Simulation summary

r2SCAN gives CsRbTe (F-43m, #216) an a-axis lattice constant of 8.785 Å, a crystal density of 3.390 g/cm3 and an avg. NN distance r_NN of 3.804 Å.
r2SCAN predicts that ordered Al0.25Ga0.75P0.5As0.25Sb0.25 (Pmm2, #25) (remark: doubtful) has a directionally averaged hole effective mass (harmonic mean) of 0.304 m₀.
optB88-vdW predicts that SnPb3C2Ge2 (Pmm2, #25) has a DOS within ~0.2 eV of E_F of 0.284 states/eV per atom.
HSE06 gives YTlSSe (P-6m2) (remark: without LO-TO splitting) a highest-frequency Γ mode without LO–TO splitting of 287 1/cm.
When MgSe (F-43m) is measured, the band gap is 4.0 eV (zincblende). GLLB-SC gives zinc-blende magnesium selenide (F-43m, #216) a calculated band gap of 5.02 eV.
Measurements on SrAl2O4 (P21) find a formation enthalpy of -2325 kJ/mol (298 K, Barin's thermochemical tables). SevenNet-0 (machine-learned potential) predicts that strontium aluminate (Pnma, #62) has an E_form of -2.92 eV atom⁻¹.
HSE06 predicts that ScNb2B6 (P6/mmm, #191) (remark: without LO-TO splitting) has a highest-frequency Γ mode without LO–TO splitting of 843 1/cm.
DD-r²SCANH gives Cs2Na2ZrS3Se (P1) a calculated minimum vertical band gap of 5.407 eV.
HSE06 predicts that potassium azide (P4/mmm, #123) has a calculated band gap of 4.94 eV.
PET-MAD-S 1.6 (machine-learned potential) gives Na3ClF2 (P-3m1) (remark: without LO-TO splitting) a highest-frequency Γ mode without LO–TO splitting of 320 1/cm.
r2SCAN gives Ca2SeF2 (I4/mmm, #139) a volume per atom of 17.6 Å3/atom.
MACE-MPA-0+D3(BJ) (machine-learned potential) predicts that TiZrSnS6 (Cm, #8) ((001) plane strained biaxially by +1.6%, remaining dimensions unchanged) (remark: without LO-TO splitting) has a highest-frequency Γ mode without LO–TO splitting of 329 1/cm.
PBEsol predicts that Fe3As2 (P-3m1, #164) has a polycrystalline transverse sound velocity of 2.746 km/s and an elastic Debye temperature θ_D of 393.1 K.
PET-OMat-S (machine-learned potential) gives ordered In0.6Ga0.2Al0.2N (R3m, #160) (under biaxial strain of +1.5% in the (10-10) plane) a strain energy E_s of 5.175 meV per atom and an average of the two in-plane principal stresses (tension taken as positive) of 3.902 GPa.
LDA (VWN) gives CaMg2La (Fm-3m, #225) a DOS within ~0.2 eV of E_F of 0.990 states/eV per atom and a mean Fermi velocity ⟨v_F⟩ of 3.293 10⁵ m/s.
LDA gives AgHgPSe4 (Pc, #7) (remark: doubtful: it includes the strain energy of another functional's geometry) an E_form of -0.09 eV atom⁻¹.